Calculated properties

Compound; Symmetry; Case; Theory; Computed bandgap [eV]; measured
zirconium sulfide ZrS₂; P6₃mc; -; DFT (PBE); 0.88; ZrS2 (phase not stated): band gap 1.68 eV (indirect)
Mo₂SSe₂Te; P3m1; P3m1 ordered phase, 31% dissimilar pairs; r2SCAN+D3(BJ); 0.42; -
WMo₃Se₃S₃Te₂; Pm; +3% (001) biaxial strain; GW (G₀W₀@PBE); 0.56; -
B₆AsSb₅; P3m1; -; TPSS; 0.66; -
beryllium yttrium niobium silicide Be₂YNbSi₂; P-3m1; -2% (0001) biaxial strain; DFT (PBE); 0.00; -
sulvanite Cu₃TaS₄; -; -; PBE0; 3.72; optical gap 2.7 eV (at an unstated temperature, by optical absorption)
CdCl2-type CoCl2; R-3m; -; HSE06 hybrid DFT; 3.96; optical gap 3.35 eV (single crystal, charge-transfer absorption edge)
rock-salt RbBr; Fm-3m; at 1 GPa; LAK; 4.99; RbBr (rock salt, Fm-3m) at ambient pressure: band gap 7.2 eV (mostly low-temperature values)